Computed values

When zircon ScVO4 (pressure: 2 GPa) is calculated with GGA-PBEsol, the cell volume per atom is 11 Å³ per atom. As measured, ScVO4 (I41/amd) at ambient pressure has a volume of 11.72 Å³/atom (diffraction).

When ZnInAsSe (space group R3m) is calculated with r2SCAN meta-GGA, the cell volume per atom is 26 Å³ per atom.